| Formula | Symmetry | Method | Result | experimental value |
|---|---|---|---|---|
| NaSbSe<sub>2</sub> | P2<sub>1</sub>/c | DFT-r2SCAN | crystallographic density D<sub>x</sub> 4.62 g/cm^3; energy above the convex hull of competing phases -54 meV atom⁻¹; cohesive energy per atom 2.92 eV/atom | NaSbSe2 (β, NaCl type, high-temperature modification, Fm-3m): density 4.68 g/cm³ (directly measured, not X-ray density) |
| NaUOsO6 | P21 | r2SCAN+U | volume per atom 13.5 Å^3/atom | - |
| LiAlC | Pnma | the RPA on the volume (on PBEsol's orbitals) | volume in the random-phase approximation 10.14 Å^3/atom | - |
| cobalt(II) sulfide (CoS) | P-3m1 | r2SCAN+rVV10 | volume per atom 16.6 Å^3/atom | CoS (P63/mmc): volume 12.66 Å³/atom (diffraction) |